At the HSE06+D3(BJ) level, a Zn atom occupying a Ta lattice site (Zn(Ta)) in 1T-tantalum(IV) sulfide (Zn doping level: 5.56%) (remark: doubtful: the cells may differ in a second way, such as a distortion that only some of them made, so their differences needn't come from the stated change) shows a density of states within about 0.4 eV of the Fermi level of 0.303 states/eV per atom. At the GGA-PBEsol level, a W₂Cr(001) slab (Cmcm) (film thickness 10.9 Å) shows a work function of 4.87 eV. At the GGA-PBEsol level, a (100) surface slab of CoAu₂Zn₅ (thickness ≈ 8 Å, indices referred to the ordered cell, Pt substituted for the outermost Au) shows a density of states within about 0.2 eV of the Fermi level of 0.464 states/eV per atom. According to PET-OMat-S (machine-learned potential), a Hf atom occupying a Zr lattice site (Hf(Zr)) in Zr₂GaN (P6₃/mmc) (1 of 16 replaced) has a substitution energy of 0.08 eV. At the r2SCAN+D3(BJ)-ATM+SOC level, a Cu atom occupying a Mo lattice site (Cu(Mo)) in A15 Mo₃Sn (1 of 24 replaced) shows a density of states within about 0.4 eV of the Fermi level of 0.564 states/eV per atom. According to r²SCAN, an Au₃ZnSn₃(112̄0) slab (R3̄) (film thickness 7.9 Å) has a work function of 4.36 eV. According to r2SCAN+SOC, a neutral Pt antisite on the Sc site (Pt(Sc)) in ScPt₅P (P4/mmm) (28-atom simulation cell, with respect to the elemental phases) (remark: doubtful: it includes the strain energy of another functional's geometry) has a formation energy of 5.34 eV. According to GGA-PBEsol, a neutral Pd antisite on the Sn site (Pd(Sn)) in a sheet of Pd₅SnTe₂ (supercell of 32 atoms) has a work function of 4.42 eV. According to GGA-PBEsol, a Ca₈Mg₂Rh(001) slab (C2/m) (film thickness 20.1 Å) has a density of states within about 0.2 eV of the Fermi level of 0.965 states/eV per atom. According to r²SCAN, an YCuSi(112̄0) slab (P6̄m2) (film thickness 4.1 Å) has a surface energy of 1.63 J/m². According to r²SCAN, Re substituting for Mo (6-fold site) in Mo3C2Si (P63/mmc) (1 in 24) has a substitution energy of 1.60 eV. When bulk ZrW2O8 (P213) is measured, the band gap is 4.0 eV. According to HSE12s+SOC, a sheet of ZrW2O8 (P-3m1) (1 layer) has a theoretical band gap of 5.12 eV. As measured, Ni (Fm-3m) has a = 3.52 Å. According to r²SCAN, fcc nickel has a lattice constant a of 3.479 Å. According to mBEEF, a MgZr₂Pt(110) slab (P4mm) (film thickness 4.7 Å) has a density of states within about 0.2 eV of the Fermi level of 1.049 states/eV per atom. According to GGA-PBEsol, the (001) surface of BaCu2Se2 (Pnma) (21.3 Å film) has an ionization potential of 2.94 eV. At the r²SCAN level, a neutral Si-site vacancy (V(Si)) (site 6 of 6) in Si₃GeSn₂ (P3m1) (36-atom simulation cell, with respect to the elemental phases) (remark: doubtful: a label or description may not fit the structure that was computed) shows a formation energy of 1.53 eV.